First-principles data

We ran GGA-PBE on a sheet of NbSSe (space group P63mc) (2 layers) and found that its density of states within about 0.2 eV of the Fermi energy is 0.903 states/eV per atom.
We ran WC on the (100) surface plane of β-gallia (space group C2/m) (17.9 Å slab) and found that its E_vac − E_CBM is 5.1 eV. Experiment gives it an electron affinity of 4 eV (single crystal, (100) face, photoemission spectroscopy).
We ran PET-OMat-S (machine-learned potential) on NiPd3SiGe3 (space group Pm) and found that its polycrystalline shear modulus in the Voigt-Reuss-Hill approximation is 44.88 GPa, its VRH-averaged elastic modulus E is 120.5 GPa, its maximum phonon frequency at Γ (simulation cell) is 356.3 1/cm, its enthalpy of mixing ΔH_mix from the P21/m end members Pd4SiGe3 and Ni4SiGe3 is 18.50 meV atom⁻¹, its VRH Poisson's ratio is 0.343 and its longitudinal sound velocity v_l (polycrystalline) is 4.741 km s⁻¹.
We ran GGA-PBE on a neutral N vacancy (next to 3 Ti and 3 Zr) in HfZrTiN3 (space group P3m1) (24-atom cell, from the pure elements) (remark: doubtful: it includes the strain energy of another functional's geometry) and found that its defect formation energy is 3.0 eV.
When Sn2Ge2C (space group Cm) is calculated with GGA-PBE (remark: doubtful), the density of states within about 0.4 eV of the Fermi energy is 0.170 states/eV per atom.
When the neutral O interstitial (O_i) in ordered WSe0.25Te1.75 (space group Cm) (24-atom simulation cell, with respect to the elemental phases) is calculated with r2SCAN meta-GGA (remark: doubtful: it includes the strain energy of another functional's geometry), the defect formation energy is -0.9 eV.
We ran HSE06@PBE on the (100) surface plane of ordered Cd0.5Hg0.5S (space group Pmn2_1) (8.5 Å slab) and found that its calculated VBM–CBM gap is 2.2 eV.
When TiTaCo6 (space group P4/mmm) is calculated with PW91, the density of states within about 0.4 eV of the Fermi energy is 1.147 states/eV per atom.
When the (001) surface of NiH (space group Fm-3m) (11.0 Å film) is calculated with DFT-LDA (remark: doubtful), the density of states within about 0.2 eV of the Fermi energy is 0.469 states/eV per atom.
When Bi2Sb2SeTe5 (space group Cm) is calculated with PBE+D3(BJ), the a is 20.07 angstrom, the b-axis length is 4.286 angstrom, the c is 7.417 angstrom, the ρ is 7.229 g cm⁻³, the average nearest-neighbor distance is 3.036 angstrom and the β (conventional cell) is 97.07 degrees.
When ScAlSi2O7 (space group C2) is calculated with GGA-PBE, the m_e* is 2.13 m₀.
We ran PBEsol+D3(BJ) on stibioclaudetite (SbAsO3) (space group P2_1/c) and found that its calculated VBM–CBM gap is 3.1 eV.
When a Sb dopant on a Se site (Sb_Se) (site 1 of 3) in W3MoS5Se3 (space group P3m1) (1 of 9 replaced) is calculated with PBE+D3(BJ) (remark: doubtful: the moment doesn't fit the electron count, so bands are partly filled on this k-mesh), the cell spin magnetic moment is 0.750 μB and the max. atomic spin moment m_s is 0.091 μB.
When ordered W0.6Mo0.4Si2 (space group Fmmm) is calculated with GGA-PBEsol, the density of states within about 0.4 eV of the Fermi energy is 0.123 states/eV per atom.
We ran r²SCAN+D3(BJ) on a Bi dopant on a Sn site (Bi_Sn) in TiSnS2Te2 (space group P3m1) (1 of 4 replaced) and found that its a is 3.750 angstrom, its c is 12.80 angstrom, its average distance from the dopant site to its 3 nearest neighbors is 2.728 angstrom and its ΔV/V (per-atom volumes) is 1.179 %.
When ordered In0.5Ga0.5Se (space group P3m1) is calculated with HSE06@PBE, the calculated largest energy gap near the Fermi level is 1.150 eV and the calculated energy gap between occupied and unoccupied states is 1.150 eV.
When a 2D sheet of Hf3ZrS4Se4 (space group Pm) (2-layer) is calculated with GGA-PBE, the calculated direct band gap is 0.657 eV.
When neutral antisite Sb on the Ga sublattice (Sb_Ga) in GaAl2Sb3 (space group P3m1) (24-atom simulation cell, with respect to the elemental phases) is calculated with PBE+D3 (remark: doubtful: it includes the strain energy of another functional's geometry), the defect formation energy is 1.8 eV.
When the (11-20) surface plane of ordered Cd0.5Hg0.5Te (space group R3m) (4.7 Å slab) is calculated with DFT-LDA, the surface energy is 0.3 J/m^2.
We ran PET-OMAD-S (machine-learned potential) on the (010) surface plane of HfTa2Nb2C5 (space group Cm) (8.9 Å slab) and found that its surface energy is 1.6 J/m^2.
When a 2D sheet of rhombohedral bismuth triselenide (2-layer) is calculated with HSE06@PBE, the calculated VBM–CBM gap is 0.8 eV. Measurements on Bi2Se3 (tetradymite-type, 6 quintuple layers, R-3m) find an optical gap of 0.5 eV (few layers, film, 6 layers, optical absorption).
When the (100) surface of Li2GeO3 (space group Cmc21) (4.8 Å film) is calculated with GGA-PBEsol, the E_vac − E_CBM is 2.4 eV.
We ran GGA-PBEsol on Hf2TiC3 (space group Immm) and found that its E_f is -0.9 eV/atom.
We ran MS2 on a neutral C vacancy (next to 4 Si) in GeSi2C2Sn (space group P3m1) (24-atom cell) and found that its density of states within about 0.4 eV of the Fermi energy is 0.169 states/eV per atom.